DFT results

Calculations on HfTaC2 (space group No. 166) with r2SCAN yield a mean atomic volume of 12 Å^3/atom.

With r2SCAN+rVV10, we obtain for BiB2Se6 (space group No. 2) a mean atomic volume of 24 Å^3/atom.

With r2SCAN, we obtain for ScHf2N (space group No. 156) a mean atomic volume of 17 Å^3/atom.

When ScAuGe (P63mc) is measured, the volume is 18.34 Å³/atom (diffraction). With r2SCAN+D4, we obtain for ScAuGe (space group No. 62) a mean atomic volume of 18 Å^3/atom.

With r2SCAN, we obtain for ScNbFe3Ge (space group No. 186) a mean atomic volume of 14 Å^3/atom.

With r2SCAN, we obtain for Cu8Bi (space group No. 14) a mean atomic volume of 14 Å^3/atom.

Calculations on CaC2As2 (space group Pm) with r2SCAN yield a mean atomic volume of 18 Å^3/atom.

With r2SCAN+U, we obtain for Mn3CrO6 (space group Ia-3) a mean atomic volume of 10 Å^3/atom.

With r2SCAN, we obtain for Fe4Co8Al3P (space group No. 166) a mean atomic volume of 11 Å^3/atom.

With r2SCAN+U, we obtain for V3O4F (space group Cc) a mean atomic volume of 11 Å^3/atom.

Calculations on InAlO (space group No. 166) with r2SCAN yield a mean atomic volume of 17 Å^3/atom.

With r2SCAN, we obtain for Ga6B (space group P-1) a mean atomic volume of 18 Å^3/atom.